At the DFT (PBE) level, α-Mg (+3% (0001) biaxial strain, out-of-plane dimension fixed) shows a DOS near EF (about ±0.2 eV) of 0.450 states/eV per atom, a mean carrier speed at the Fermi energy of 9.317 10⁵ m/s, a ħω_p (directional average) of 7.640 eV, an unscreened plasma energy in the basal plane of 7.539 eV, a Drude plasma energy ħω_p along the c axis of 7.839 eV and a ρ0λ averaged over transport directions of 9.718 10⁻¹⁶ Ω m².
At the DFT (PBEsol) level, rock-salt SrO in Fm-3m, no. 225 shows an E_form of -2.83 eV per atom. In the lab, SrO (Fm-3m) shows a formation enthalpy of -592 kJ/mol (298 K).
According to PET-OMAD-S (machine-learned potential), Bi3Sr in Pm-3m, no. 221 has a shear modulus (VRH average) of 18.44 GPa, a polycrystalline Young's modulus (Hill) of 48.93 GPa, a C11 of 63.77 GPa, a C12 of 38.74 GPa, a C44 of 23.91 GPa and a ν (Hill average) of 0.327.
According to DFT (PBEsol), PdBa in Cmcm, no. 63 (remark: without LO-TO splitting) has a highest-frequency Γ mode without LO–TO splitting of 126 cm-1.
According to DFT (PBEsol), rock-salt ZrN in Fm-3m has an EPC constant λ of 0.694 and an electronic MFP λe (T = 300 K) of 6.085 nm. Experimentally, it has an electron–phonon coupling constant of 0.6266 (by McMillan's formula).
At the optB88-vdW level, Al2Ru3Ti in P-3m1, no. 164 shows a volume of 14.1 Å3/atom.
According to r2SCAN meta-GGA, γ-AlTi in P4/mmm, no. 123 ((001) plane strained biaxially by -1.5%) has a basal-plane ρλ of 8.159 10⁻¹⁶ Ω m², a product of resistivity and electron mean free path along the c direction of 10.77 10⁻¹⁶ Ω m² and an average in-plane stress (σxx + σyy)/2 (tensile > 0) of -2.883 GPa.
According to DFT-LDA, ScInN2 in R-3m has a directional harmonic mean hole mass ⟨1/mh*⟩⁻¹ of 0.405 m₀.
According to DFT (PBEsol), AlBP2 in P3m1 (+0.5% biaxial strain in the (11-20) plane) has a cell parameter a of 3.497 angstrom, a c-axis length of 6.019 angstrom, a mass per unit volume of 2.608 g/cc, a mean NN distance of 2.084 angstrom, a smallest first-neighbour distance of phosphorus of 1.984 angstrom and a d_max from P to its first coordination shell of 2.386 angstrom.
According to DFT (PBE), c-BAs (external pressure of 6 GPa) has a volume of 13.4 Å3/atom. In the lab, BAs (F-43m) at ambient pressure shows a volume of 13.63 Å³/atom (diffraction).
According to DFT-LDA, ZnO ((0001) plane strained biaxially by +2.4%) has a directional harmonic mean hole mass ⟨1/mh*⟩⁻¹ of 0.425 m₀, a strain energy Es of 8.898 meV/atom and an average in-plane stress (σxx + σyy)/2 (tensile > 0) of 5.313 GPa. Experiment gives unstrained ZnO (P63mc) a hole mass of 0.59 m_e (overall value).
At the DFT-LDA level, GaInCu2O4 in R-3m, no. 166 shows a computed minimum direct band gap of 1.073 eV.
According to PET-MAD-S 1.6 (machine-learned potential), MgO has a volume of 9.3 Å3/atom. When it is measured, the volume is 9.44 Å³/atom (diffraction).
At the DFT (PBEsol) level, Al3PSb2 in I-4m2, no. 119 shows a lowest optical-branch frequency at the BZ center (negative for an imaginary mode) of 57.46 cm-1, a Tr(κL)/3 at 300 K of 22.01 W m-1 K-1, an in-plane (⊥ c) lattice thermal conductivity at 300 K of 25.04 W m-1 K-1 and an isotropic average of the lattice thermal conductivity tensor at 300 K in the absence of isotopic disorder of 22.31 W m-1 K-1.
At the DFT (PBEsol) level, SiO2 in Cc, no. 9 (external pressure of 6 GPa) shows a lowest optical-branch frequency at the BZ center (negative for an imaginary mode) of 51.32 cm-1.
At the HSE06@PBE level, ZnMgO2 in P3m1, no. 156 ((0001) plane strained biaxially by +1%) shows a computed minimum direct band gap of 3.584 eV. In the lab, ZnMgO2 (alloy, P63mc) shows a band gap of 4.5 eV (film).